Simulation summary

r²SCAN predicts that cubic RuSb in #198 has a magnetic moment of 0.0 μB per atom. r²SCAN+rVV10 gives Na2Ba2OTe2 in I4/mmm a ρ of 4.73 g/cm3, an energy relative to competing phases of 20 meV/atom and an atomisation energy per atom of 3.97 eV/atom. mBJ predicts that KNaO in P4/nmm has a calculated Eg^dir − Eg (mBJ) of 0.08 eV. isotropic Eliashberg theory in r²SCAN predicts that trigonal ScTiMo2C4 in #164 has an isotropic Eliashberg Tc (r2SCAN) of 36.4 K. RPBE against the same mixture predicts that tetragonal TaNb2O3 in #123 (compare: mixture) has a ΔE_RPBE vs. competing-phase mixture of -2 meV/atom. HSE06+D3 gives SnBrF in P4/nmm a ΔEf of -1.5 eV/atom. r²SCAN predicts that tetragonal SrGa2Al2 in #139 has a ρ of 4.46 g/cm3, an energy relative to competing phases of -33 meV/atom, an atomisation energy per atom of 3.37 eV/atom and a density of states at the Fermi energy of 0.27 per eV per atom. optB86b-vdW gives Bi2InAlSe6 in P3m1 a ρ of 6.25 g/cm3 and an energy relative to competing phases of 46 meV/atom. HSE06 predicts that chalcopyrite ZnSnP2 in I-42d has a magnetic moment of 0.0 μB per atom. at 0 K, r²SCAN predicts that triclinic KAu(BrO3)4 in #1 has a largest linear electro-optic coefficient at constant strain of 6.84 pm/V, a largest product of refractive index cubed and clamped Pockels coefficient of 35.4 pm/V and a clamped n³r/ε in the optimal direction (ε parallel to the applied field) of 7.14 pm/V. r²SCAN+rVV10 predicts that Cs3TaS4 in I-43m has a magnetic moment of 0.0 μB per atom. vdW-DF-cx gives BaTaS3 in P63/mmc a cell volume per atom of 23 Å^3/atom. Experimentally, it has a volume of 23.31 Å³/atom (diffraction).